Benchmark for K2CdAu4S4 (Ibam)

### Volume
| source | value | notes |
|---|---|---|
| PET-MAD-S 1.6 (machine-learned potential) | 25.12 Å³/atom | calculated |
| r²SCAN | 25.01 Å³/atom | calculated |
| vdW-DF-cx | 24.22 Å³/atom | calculated |
| GGA-PBE | 26.05 Å³/atom | calculated |
| measured | 24.60 Å³/atom | diffraction |